chalcopyrite copper aluminum disulfide by DFT (r2SCAN) -> rate of change of the top mode's frequency with pressure 7.0 cm-1/GPa, mode Grüneisen parameter γ of the highest optical phonon 1.40, minimum Grüneisen coefficient of vibrational modes with wavenumbers of at least 50 cm-1 -0.1, modulus of volume elasticity 88 GPa; vs experiment: bulk modulus = 94 GPa (chalcopyrite)
orthorhombic Sr4HfTi3O12 [Cmmm, orthorhombic], p-type transport by r2SCAN with spin–orbit coupling -> S (300 K, doping 1e+18 cm⁻³) 722 uV/K, S (300 K, doping 1e+19 cm⁻³) 524 uV/K, S (300 K, doping 1e+20 cm⁻³) 328 uV/K, S (300 K, doping 1e+21 cm⁻³) 149 uV/K
tetragonal Ba2MgF6 [I4/mmm, tetragonal] by DFT (r2SCAN) -> frequency ω of the strongest infrared-active mode 216 cm^-1, IIR of the strongest band 488 km/mol, sum of IR intensities 2191 km/mol, maximum polar LO phonon wavenumber 593 cm^-1
ilmenite-type LiAsO3 [R-3], electrons by r2SCAN with spin–orbit coupling -> S (600 K, doping 1e+18 cm⁻³) -511 uV/K, S (600 K, doping 1e+19 cm⁻³) -315 uV/K, S (600 K, doping 1e+20 cm⁻³) -138 uV/K
triclinic HgIn6Te4 [P-1, triclinic] by r2SCAN+rVV10 -> V/N 30.4 Å3/atom
Ca2AgTaO6 [P21/m], holes by r2SCAN with spin–orbit coupling (remark: The undoped crystal's own electrons and holes change the coefficient by 10 μV/K or more up to 10¹⁸ per cm³ at 600 K and up to 10¹⁹ at 900 K, and the second set's often at heavier doping and lower temperature too. Those values, of which some even have their sign reversed, hang on the gap, and on giving electrons and holes the same relaxation time. r2SCAN usually makes a gap too narrow. HSE06 gives these bands a gap of 1.67 eV) -> peak relaxation-time-normalized power factor at 300 K 30 ×10¹⁰ W/(m K² s), peak relaxation-time-normalized power factor at 600 K 41 ×10¹⁰ W/(m K² s), peak relaxation-time-normalized power factor at 900 K 41 ×10¹⁰ W/(m K² s)
rhombohedral ordered Cd0.5Zn0.5Se [R3m, rhombohedral], p-type transport by HSE06 with spin–orbit coupling -> S (300 K, doping 1e+18 cm⁻³) 421 uV/K, S (300 K, doping 1e+19 cm⁻³) 236 uV/K, S (300 K, doping 1e+20 cm⁻³) 115 uV/K, S (300 K, doping 1e+21 cm⁻³) 42 uV/K
triclinic Na2H4Te2O7 [P-1, triclinic] by DFT (r2SCAN) -> high-frequency dielectric constant 2.95, ε_ion 7.03, real part of the refractive index 1.72, birefringence Δn 0.291, below-gap reflectance 0.070, clamped-ion polarisability 18.3 Å³ per formula unit
orthorhombic potassium arsenite (KAsO2) [Pbcm, orthorhombic] by DFT (r2SCAN) -> energy above the convex hull 0.0 meV atom⁻¹, cohesive energy 4.02 eV atom⁻¹, volumetric mass density 3.37 g/cm³
RbNdS2 [R-3m], at 600 K by r2SCAN+rVV10 -> cubic anharmonic force as a percentage of the harmonic force at classical thermal displacements 30, four-phonon percentage of the total scattering rate of heat-carrying phonons 17, 100 × κC/(κP + κC) 6
monoclinic Ba2Cu2O3 [C2/m, monoclinic] by DFT (r2SCAN) -> vibrational Helmholtz free energy at 50 K 42 meV atom⁻¹, vibrational Helmholtz free energy at 100 K 37 meV atom⁻¹, vibrational Helmholtz free energy at 200 K 17 meV atom⁻¹, vibrational Helmholtz free energy at 298 K -13 meV atom⁻¹, vibrational Helmholtz free energy at 600 K -144 meV atom⁻¹, vibrational Helmholtz free energy at 1000 K -375 meV atom⁻¹
trigonal PbThI6 [P-31c, trigonal] by r2SCAN+rVV10 (remark: without LO-TO splitting) -> ω_max(Γ) 163 cm^-1
monoclinic Sr2Cu(BO3)2 [C2/m, monoclinic], at 600 K by DFT (r2SCAN) -> median MFP of heat-carrying phonons 2.9 nm, median group velocity vg of the heat carriers 2.7 km s⁻¹, median phonon lifetime (heat-carrying modes) 1.1 ps
α-sodium aluminum fluoride by DFT (r2SCAN) (remark: without LO-TO splitting) -> ω_max(Γ) 627 cm^-1; vs experiment: highest zone-centre phonon = 608 cm⁻¹ (powder, 295 K, ATR infrared)
half-Heusler TiRhBi, p-type transport by r2SCAN with spin–orbit coupling (remark: The undoped crystal's own electrons and holes change the coefficient by 10 μV/K or more up to 10¹⁹ per cm³ at 900 K, and the second set's often at heavier doping and lower temperature too. Those values hang on the gap, and on giving electrons and holes the same relaxation time) -> peak relaxation-time-normalized power factor at 300 K 11 ×10¹⁰ W/(m K² s), peak relaxation-time-normalized power factor at 600 K 40 ×10¹⁰ W/(m K² s), peak relaxation-time-normalized power factor at 900 K 75 ×10¹⁰ W/(m K² s)
C4H5LiO2 [C2/c] by r2SCAN and r2SCAN+rVV10 -> static relative permittivity 3.5